Computed values

PtGe<sub>2</sub> (platinum digermanide) (#58), (1 1 0) face, 12.7 Å thick film by vdW-DF-cx → density of states within about 0.2 eV of the Fermi energy 0.352 states/eV per atom
MoGeSi(0 0 1) surface (#63), 11.6 Å thick film by optB88-vdW → density of states within about 0.2 eV of the Fermi energy 0.566 states/eV per atom
Ag<sub>2</sub>NiSn(1 0 0) surface (#129), 8.4 Å thick film by MS2 → density of states within about 0.2 eV of the Fermi energy 0.442 states/eV per atom
Mg<sub>2</sub>Zn, (001)-oriented film, approximately 10 Å in thickness, {0001}-oriented in the parent hexagonal frame, indium in place of the outermost magnesium by PBEsol (remark: doubtful) → density of states within about 0.2 eV of the Fermi energy 0.413 states/eV per atom
CsCl-type TiRu(1 1 0) surface, 10.8 Å thick film by PBEsol → density of states within about 0.2 eV of the Fermi energy 0.677 states/eV per atom
Ti<sub>3</sub>Sn(0 0 1) surface (#63), 7.0 Å thick film by r2SCAN+rVV10 → density of states within about 0.2 eV of the Fermi energy 1.611 states/eV per atom
FeCoNi (I4mm), (100) surface, 6.1 Å film by r²SCAN → density of states within about 0.2 eV of the Fermi energy 0.774 states/eV per atom, spin polarization near the Fermi level -64.68 %, maximum local spin moment 3.086 Bohr magnetons
SrCu<sub>2</sub>Sb<sub>2</sub>(1 0 0) surface (#129), 9.0 Å thick film by r²SCAN → density of states within about 0.2 eV of the Fermi energy 0.419 states/eV per atom
epsilon-Cu<sub>3</sub>Sn(1 0 0) surface (#59), 6.4 Å thick film by PBEsol → density of states within about 0.2 eV of the Fermi energy 0.365 states/eV per atom
MnP-type zirconium monotelluride(0 0 1) surface (#62), 7.0 Å thick film by LDA → density of states within about 0.2 eV of the Fermi energy 0.898 states/eV per atom
Al<sub>2</sub>Cu(1 0 0) surface (#12), 4.0 Å thick film by PBEsol → density of states within about 0.2 eV of the Fermi energy 0.442 states/eV per atom
CoPd (#187) by PBEsol → density of states within about 0.2 eV of the Fermi energy 1.026 states/eV per atom, mean carrier speed at the Fermi energy 3.325 10⁵ m/s, spin polarization near the Fermi level -73.88 %, maximum local spin moment 1.922 Bohr magnetons; vs experimental value: CoPd (alloy, Fm-3m): ordered moment = 2 μB (for Co, neutron diffuse scattering)
rock-salt zirconium nitride(1 1 0) surface, 9.7 Å thick film by LDA → density of states within about 0.2 eV of the Fermi energy 0.326 states/eV per atom
ScAu<sub>3</sub>(0001) surface (#194), 9.6 Å thick film by LDA (remark: doubtful) → density of states within about 0.2 eV of the Fermi energy 0.677 states/eV per atom
WSiC<sub>2</sub>(11-20) surface (#156), 7.7 Å thick film by r²SCAN → density of states within about 0.2 eV of the Fermi energy 0.334 states/eV per atom
LaIrGe<sub>3</sub>(1 0 0) surface (#107), 4.5 Å thick film by rev-vdW-DF2 → density of states within about 0.2 eV of the Fermi energy 0.660 states/eV per atom